First-principles data

| Formula | Space group | System | Functional | Remark | Result | observed |
|---|---|---|---|---|---|---|
| titanium aluminum germanide (Ti8Al7Ge) | Fmmm | mid pair | HSE | - | D(E) averaged from about 0.4 eV below to about 0.4 eV above EF 0.534 states/eV per atom | - |
| copper tin bismuth selenide (CuSnBiSe3) | P21/m | (010) surface plane, 8.1 Å thick | BEEF-vdW | - | computed VBM–CBM gap 0.62 eV | - |
| tetragonal SiS2 | I-42d | - | r²SCAN | - | lattice constant a 5.546 angstrom; length of lattice vector c 8.691 angstrom | a = 5.42, c = 8.718 Å (X-ray diffraction) |
| Mg2FeGa3 intermetallic | P63/mmc | (10-10) surface plane, 13.5 Å thick | GGA-PBEsol | doubtful | spin polarisation of the electronic states near the Fermi level -26.86 % | - |
| Cu | Fm-3m | V substituting for Cu, 6.25% V | GGA-PBEsol | - | D(E) averaged from about 0.4 eV below to about 0.4 eV above EF 0.489 states/eV per atom; spin polarisation of the electronic states near the Fermi level 19.77 %; total magnetic moment per cell 2.515 μ_B; largest on-site spin moment 1.710 μ_B | - |
| Ba4N2HBr | R-3m | (11-20) surface plane, 10.0 Å thick | r2SCAN+D3(BJ)-ATM | - | E_surf 0.62 J/m2 | - |
| V5RuGe2 | P-4m2 | Cu substituting for Ru, 1 in 4 | HSE | - | energy of substitution 2.48 eV | - |
| potassium barium antimonide (KBaSb) | P63/mmc | - | PBEsol+D3 | doubtful: it includes the strain energy of another functional's geometry | formation energy per atom -0.82 eV per atom | - |
| CoNiCuAl | F-43m | - | SCAN+rVV10 | doubtful: it includes the strain energy of another functional's geometry | formation energy per atom -0.27 eV per atom | - |
| Pd2In3 | P-3m1 | Ag substituting for Pd, 1 in 12 | GGA-PBEsol | - | energy of substitution 1.13 eV | - |
| CdMgSTe | I212121 | substitutional phosphorus impurity at the sulfur site (P_S), on 1 of 8 sublattice sites | PBEsol+D3(BJ) | doubtful: it includes the strain energy of another functional's geometry | energy of substitution 2.94 eV | - |
| cesium rhodium selenide (CsRhSe2) | P-3m1 | - | GGA-PBEsol | - | volume 24.9 Å³/atom | - |